DFT (LDA) predicts that rhombohedral TlGaPAs (space group #160) has a volume per atom of 24.4 Å³/atom. PET-OMAD-S (machine-learned potential) gives tetragonal Ta<sub>3</sub>Ga<sub>2</sub> (space group #127) a volume per atom of 16.2 Å³/atom. PET-OMat-S (machine-learned potential) gives triclinic SnPbSi<sub>4</sub>Ge<sub>6</sub> (space group #1) a volume per atom of 24.7 Å³/atom. MACE-MPA-0 (machine-learned potential) predicts that tetragonal PbSrSn<sub>2</sub>O<sub>6</sub> (space group #123) has a volume per atom of 13.9 Å³/atom. MEAM (force field) gives orthorhombic CoFe (space group #65) a volume per atom of 11.4 Å³/atom. When CoFe (Pm-3m) is measured, the volume is 11.66 Å³/atom (diffraction). revPBE predicts that Co3IrGa12 (space group Amm2) has a volume per atom of 17.0 Å³/atom. PET-OMAD-S (machine-learned potential) predicts that wurtzite AlN has a volume per atom of 10.5 Å³/atom. Experiment gives it a volume of 10.43 Å³/atom (diffraction). DFT-r2SCAN predicts that cubic Ba<sub>3</sub>SrS<sub>4</sub> (space group #221) has a volume per atom of 32.1 Å³/atom. rev-vdW-DF2 gives fcc Rh a volume per atom of 13.8 Å³/atom. Experiment gives Rh (Fm-3m) a volume of 13.75 Å³/atom (diffraction). PET-OMat-S (machine-learned potential) gives diamond cubic Si a volume per atom of 20.4 Å³/atom. Measurements on it find a volume of 20.02 Å³/atom (diffraction). DFT (LDA) predicts that diamond (C) has a volume per atom of 5.5 Å³/atom. In experiments on it, the volume is 5.67 Å³/atom (diffraction). Stillinger-Weber (force field) predicts that monoclinic Zn<sub>2</sub>Cd<sub>2</sub>S<sub>3</sub>Se (space group #8) has a volume per atom of 22.9 Å³/atom. DFT-PBEsol predicts that monoclinic SnSiO<sub>4</sub> (space group #5) has a volume per atom of 17.9 Å³/atom. PBE+D4 gives trigonal SrZnAlSi<sub>2</sub> (space group #156) a volume per atom of 21.9 Å³/atom. DFT-PBEsol predicts that B2PN (space group P-4m2) has a volume per atom of 8.6 Å³/atom. SevenNet-l3i5 (machine-learned potential) gives orthorhombic PtF<sub>4</sub> (space group #43) a volume per atom of 13.7 Å³/atom. Measurements on PtF4 (Fdd2) find a volume of 12.71 Å³/atom (293 K, diffraction). r²SCAN+D3(BJ) gives trirutile MgSb<sub>2</sub>O<sub>6</sub> a volume per atom of 11.1 Å³/atom. In the lab, it shows a volume of 10.97 Å³/atom (diffraction). WC gives rhombohedral PbSnSSe (space group #160) a volume per atom of 26.6 Å³/atom. rSCAN gives AlInGa2S6 (space group R3, rhombohedral) a volume per atom of 18.9 Å³/atom. DFT (LDA) gives orthorhombic K<sub>4</sub>Li<sub>2</sub>AsP (space group #38) a volume per atom of 27.0 Å³/atom. DFT (LDA) gives monoclinic NiZnS<sub>4</sub> (space group #14) a volume per atom of 15.2 Å³/atom. DFT-PBE predicts that trigonal Al<sub>5</sub>InP<sub>6</sub> (space group #157) has a volume per atom of 21.7 Å³/atom. DFT-PBEsol predicts that monoclinic Al<sub>3</sub>GaO<sub>6</sub> (space group #8) has a volume per atom of 9.8 Å³/atom. DFT-r2SCAN gives tetragonal NbN (space group #109) a volume per atom of 10.9 Å³/atom. As measured, NbN (Fm-3m) has a volume of 10.47 Å³/atom (diffraction). Stillinger-Weber (force field) predicts that orthorhombic Cd<sub>5</sub>S<sub>4</sub>Se (space group #44) has a volume per atom of 25.4 Å³/atom. SevenNet-0 (machine-learned potential) predicts that orthorhombic LiInNb<sub>2</sub>N<sub>4</sub> (space group #22) has a volume per atom of 11.0 Å³/atom. SevenNet-l3i5 (machine-learned potential) predicts that orthorhombic PbCaO<sub>2</sub> (space group #51) has a volume per atom of 16.7 Å³/atom. DFT-r2SCAN predicts that trigonal In<sub>3</sub>GaAs<sub>4</sub> (space group #156) has a volume per atom of 27.1 Å³/atom. DFT-PBE predicts that YAl3N4 (space group Cmmm) has a volume per atom of 10.1 Å³/atom. DFT-PBEsol gives orthorhombic Na<sub>2</sub>LiTe<sub>3</sub> (space group #63) a volume per atom of 29.2 Å³/atom. EAM (force field) predicts that Ni2Cu5 (space group C2/m) has a volume per atom of 11.7 Å³/atom. DFT-PBEsol gives cubic Cd<sub>4</sub>SO<sub>3</sub> (space group #215) a volume per atom of 17.9 Å³/atom.